According to r2SCANh, CsRb2Na3P2 in R-3m has a calculated smallest direct gap of 1.089 eV.

According to GW (G0W0@r2SCAN), Rb3AuC4N4 in R3c, No. 161 has a calculated smallest direct gap of 6.775 eV.

According to HSE06+D3(BJ), AgAuS in P2_1/m, No. 11 (-2% (100) biaxial strain) has a calculated smallest direct gap of 0.696 eV, an energy relative to the unstrained cell of 3.796 meV/atom and a mean in-plane stress, positive in tension of -1.475 GPa.

At the DFT (r2SCAN) level, InAl2As2Sb in P3m1 shows a calculated smallest direct gap of 0.791 eV.

At the DD-RSH-CAM level, reidite (zirconium(IV) silicate) in I4_1/a, No. 88 (external pressure of 5 GPa) shows a calculated smallest direct gap of 7.732 eV.

At the hybrid DFT (HSE06) level, InGa6P7 in Imm2 shows a calculated smallest direct gap of 2.165 eV.

Measurements on TeO2 (alpha-TeO2 (paratellurite), P41212) find a smallest direct gap of 3.79 eV (powder, diffuse reflectance spectroscopy). According to HSE06+D3(BJ), tellurium(IV) oxide in C2/c, No. 15 has a calculated smallest direct gap of 4.859 eV.

At the hybrid DFT (HSE06) level, lead(II) zirconate in P2_1/m, No. 11 shows a calculated smallest direct gap of 4.140 eV.

According to hybrid DFT (HSE06), Ga2AlP3 in I-4m2, No. 119 (external pressure of 1.5 GPa) has a calculated smallest direct gap of 2.524 eV.

In experiments on GeSe2 (P21/c), the band gap is 2.5 eV (crystalline). At the r2SCAN50+SOC level, germanium(IV) selenide in P4_12_12, No. 92 shows a calculated smallest direct gap of 4.968 eV.

According to DD-r2SCANH, Rb2Zn2OSe2 in C2/m, No. 12 (uniaxial [100] strain of -2%) has a calculated smallest direct gap of 4.006 eV.

According to PBE0, TaRhSn in F-43m has a calculated smallest direct gap of 2.795 eV.

At the M06-SX level, ordered Si0.5Ge0.5 in P-6m2, No. 187 (external pressure of 1.5 GPa) shows a calculated smallest direct gap of 1.268 eV.

According to hybrid DFT (HSE06), PB3O6 in C2, No. 5 has a calculated smallest direct gap of 6.142 eV.

Measurements on unstrained PbTe (rocksalt, Fm-3m) find a smallest direct gap of 0.32 eV (300 K). At the LC-ωPBE+SOC level, lead monotelluride in P6_3/mmc, No. 194 (+1.2% (11-20) biaxial strain) shows a calculated smallest direct gap of 3.206 eV, an energy relative to the unstrained cell of 2.289 meV/atom and a mean in-plane stress, positive in tension of 0.897 GPa.

According to mBJ, ordered Sn0.25Si0.75 in Cm, No. 8 (-1.5% (001) biaxial strain) has a calculated smallest direct gap of 1.053 eV.

According to hybrid DFT (HSE06), ordered BeSn0.5Ge0.5P2 in I-4, No. 82 (-1% (001) biaxial strain) has a calculated smallest direct gap of 1.842 eV, an energy relative to the unstrained cell of 1.944 meV/atom and a mean in-plane stress, positive in tension of -1.702 GPa.

In experiments on unstrained ZnO (zinc blende, F-43m), the band gap is 3.27 eV. At the hybrid DFT (HSE06) level, zinc blende ZnO (+3.38% [001]/[110] shear strain) shows a calculated smallest direct gap of 2.182 eV.

According to PBE0, Sc3In2Al2N7 in R-3m, No. 166 (+1% (0001) biaxial strain) has a calculated smallest direct gap of 3.098 eV, an energy relative to the unstrained cell of 3.479 meV/atom and a mean in-plane stress, positive in tension of 5.103 GPa.

According to hybrid DFT (HSE06), CaIn2SnO6 in R3 (+0.75% biaxial strain in the (10-10) plane) has a calculated smallest direct gap of 3.347 eV.

At the hybrid DFT (HSE06) level, ordered AlP0.5Sb0.5 in P3m1, No. 156 (+2% (0001) biaxial strain) shows a calculated smallest direct gap of 0.793 eV, an energy relative to the unstrained cell of 8.990 meV/atom and a mean in-plane stress, positive in tension of 2.866 GPa.

According to hybrid DFT (HSE06), YSc2GaN4 in Cmmm, No. 65 (-0.8% (001) biaxial strain) has a calculated smallest direct gap of 1.498 eV.

According to hybrid DFT (HSE06), BeMg2Zn2Te5 in R3m, No. 160 has a calculated smallest direct gap of 2.658 eV.

At the hybrid DFT (HSE06) level, 2H-silver aluminium oxide ((11-20)-plane biaxial strain: +1.5%, cell clamped out of plane) shows a calculated smallest direct gap of 3.797 eV.

According to DFT-LDA, LaAgOSe in P4/nmm, No. 129 (uniaxial [001] strain of +1%) has a calculated smallest direct gap of 1.035 eV.

Experimentally, TaNO (C2/m) has a smallest direct gap of 2.59 eV (powder, optical). At the hybrid DFT (HSE06) level, TaNO in C2/m shows a calculated smallest direct gap of 3.626 eV.

At the HISS level, lutetium orthoniobate in Cmcm, No. 63 shows a calculated smallest direct gap of 6.636 eV.

At the hybrid DFT (HSE06) level, InAlO3 in R3m, No. 160 (+1.5% [11-20] uniaxial strain, lateral dimensions fixed) shows a calculated smallest direct gap of 4.023 eV.

According to hybrid DFT (HSE06), Ga4NP2As in Pmm2 has a calculated smallest direct gap of 1.013 eV.

According to hybrid DFT (HSE06), Li4AuI2Cl in P2/m has a calculated smallest direct gap of 2.611 eV.

At the hybrid DFT (HSE06) level, MgAlNS in P4/mmm shows a calculated smallest direct gap of 1.216 eV.

According to DFT (r2SCAN), BaHfAs2O8 in C2/m, No. 12 has a calculated smallest direct gap of 4.829 eV.